Simulation summary

Task: estimate the SCAN result for Na<sub>3</sub>WO<sub>4</sub>Cl [P4/nmm].
Answer: volume per atom 16.1 Å^3/atom
As measured, it has a volume of 16.83 Å³/atom (293 K, diffraction).

Q: What does GGA-PBEsol give for ThOS [P4/nmm]?
A: The volume per atom is 17.3 Å^3/atom.
When it is measured, the volume is 17.62 Å³/atom (100 K, diffraction).

Task: estimate the SCAN result for cubic SrF2 [Fm-3m].
Answer: volume per atom 15.9 Å^3/atom
Experiment gives it a volume of 15.54 Å³/atom (diffraction).

Q: What does r2SCANh give for V5Si3 [I4/mcm]?
A: The volume per atom is 12.7 Å^3/atom.
In the lab, it shows a volume of 13.21 Å³/atom (diffraction).

Q: What does vdW-DF3-opt2 give for CoF2 [P42/mnm]?
A: The volume per atom is 11.6 Å^3/atom.
As measured, it has a volume of 11.68 Å³/atom (diffraction).

Q: What does MS2 give for orthorhombic CaSnO<sub>3</sub>?
A: The volume per atom is 12.5 Å^3/atom.
Experimentally, it has a volume of 12.42 Å³/atom (diffraction).

Q: What does rev-vdW-DF2 give for RbTbSe<sub>2</sub> [R-3m]?
A: The volume per atom is 30.4 Å^3/atom.
As measured, it has a volume of 30.37 Å³/atom (153 K, diffraction).

Task: estimate the optB86b-vdW result for Th<sub>2</sub>S<sub>3</sub> [Pnma].
Answer: volume per atom 23.0 Å^3/atom
Measurements on it find a volume of 23.61 Å³/atom (diffraction).

Task: estimate the GGA-PBEsol result for tetragonal BiOI.
Answer: volume per atom 24.6 Å^3/atom
As measured, it has a volume of 24.34 Å³/atom (295 K, diffraction).

Task: estimate the LAK result for BaSrTi<sub>2</sub>O<sub>6</sub> [Fm-3m].
Answer: volume per atom 12.6 Å^3/atom

Q: What does r²SCAN give for Ni<sub>3</sub>P [I-4]?
A: The volume per atom is 10.6 Å^3/atom.
In the lab, Ni3P (I-4) shows a volume of 10.98 Å³/atom (diffraction).

Task: estimate the r2SCAN+rVV10 result for Ru2USi2 [I4/mmm, #139].
Answer: volume per atom 16.4 Å^3/atom
Experimentally, it has a volume of 16.37 Å³/atom (diffraction).

Q: What does r2SCAN0 give for C14 TiCr<sub>2</sub> [P6<sub>3</sub>/mmc]?
A: The volume per atom is 17.0 Å^3/atom.
Experiment gives it a volume of 14.05 Å³/atom (diffraction).

Q: What does PBE+D3 give for SrIn2As2 [P63/mmc]?
A: The volume per atom is 28.2 Å^3/atom.

Q: What does r2SCAN+rVV10 give for FeBr<sub>2</sub> [P-3m1]?
A: The volume per atom is 24.9 Å^3/atom.
In experiments on it, the volume is 25.63 Å³/atom (293 K, diffraction).

Task: estimate the MACE-MPA-0 (a learned potential that was trained on PBE), at its own relaxed structure and not DFT's result for yellow InCl.
Answer: volume per atom 32.0 Å^3/atom
Measurements on InCl (P213) find a volume of 29.56 Å³/atom (diffraction).

Q: What does GGA-PBEsol give for tetragonal CsAuI3 perovskite [I4/mmm]?
A: The volume per atom is 39.6 Å^3/atom.
When CsAuI3 (I4/mmm) is measured, the volume is 41.49 Å³/atom (297 K, diffraction).

Task: estimate the r²SCAN result for Sr2Bi2O5 [Pnma].
Answer: volume per atom 19.0 Å^3/atom

Task: estimate the r2SCAN+rVV10 result for Cu2ZnSnS4 [I-4].
Answer: volume per atom 19.6 Å^3/atom
Experiment gives Cu2ZnSnS4 (I-4) a volume of 20.02 Å³/atom (293 K, diffraction).

Q: What does vdW-DF-cx give for Ba<sub>2</sub>GdInSe<sub>5</sub> [Cmc2<sub>1</sub>]?
A: The volume per atom is 29.2 Å^3/atom.
In experiments on it, the volume is 29.57 Å³/atom (153 K, diffraction).

Task: estimate the r2SCAN+D4 result for CaV2O6 [C2/m].
Answer: volume per atom 14.4 Å^3/atom

Q: What does PBE0 give for CeSn<sub>3</sub> [Pm-3m]?
A: The volume per atom is 26.7 Å^3/atom.
In experiments on it, the volume is 26.14 Å³/atom (diffraction).

Q: What does GGA-PBEsol give for Ag<sub>3</sub>PO<sub>4</sub> [P-43n]?
A: The volume per atom is 13.3 Å^3/atom.
Experiment gives it a volume of 13.68 Å³/atom (diffraction).

Q: What does PBE0 give for cubic Sc<sub>2</sub>O<sub>3</sub>?
A: The volume per atom is 11.8 Å^3/atom.
In experiments on it, the volume is 11.92 Å³/atom (diffraction).